Computed values

When C7H3ClN2O2 (P-1) is calculated with HSE06+D3(BJ), the calculated band gap is 3.78 eV.
We ran DSH on ScSeF (C2/m) and found that its calculated band gap is 3.14 eV.
When Ti3MoSi2 (Fmm2) is calculated with DFT (LDA), the calculated band gap is 0.00 eV.
When Zr2Ti2Au (Cmmm) is calculated with DFT-PBEsol, the calculated band gap is 0.00 eV.
We ran DFT-HSE06 on TaP (I41md) (-1.5% biaxial strain in the (100) plane) and found that its calculated band gap is 0.00 eV. Experiment gives unstrained TaP (I41md) a band gap of 0 eV (metallic, no gap).
When Eu3Sn2Se2Te3 (C2/m) is calculated with DFT-HSE06, the calculated band gap is 0.92 eV.
We ran DFT (LDA) on Cs2RbCuF6 (Fm-3m) and found that its calculated band gap is 0.86 eV.
When PbGe3 (P-4m2) (under biaxial strain of +0.5% in the (110) plane) is calculated with DFT-HSE06, the calculated band gap is 0.00 eV.
When palmierite-type Sr3V2O8 is calculated with MS0, the calculated band gap is 4.15 eV. Experiment gives Sr3V2O8 (R-3m) an optical gap of 3.75 eV (powder, diffuse reflectance edge).
We ran DFT-HSE06 on TiNi3SiGe (P-6m2) (at 6 GPa) and found that its calculated band gap is 0.00 eV.
We ran DFT-PBEsol on Cu2GeSe3 (Cc) (+1% [100] uniaxial strain) and found that its calculated band gap is 0.00 eV. Measurements on unstrained Cu2GeSe3 (Cc) find a band gap of 0.81 eV (300 K, optical absorption edge).
We ran DFT-r2SCAN on NaLiCoS2 (Cm) and found that its calculated band gap is 1.25 eV.
When Sc2Te3 (R-3c) is calculated with B1WC, the calculated band gap is 0.99 eV.
We ran DFT-PBEsol on Zn3S2Se (P63mc) (under 4 GPa) and found that its calculated band gap is 1.75 eV.
We ran DFT-HSE06 on PdInSb4 (P4/mmm) (constrained to the PdAgSb4 lattice) and found that its calculated band gap is 0.00 eV.
We ran DFT-HSE06 on FeAu5Ag2 (I4/mmm) and found that its calculated band gap is 0.00 eV.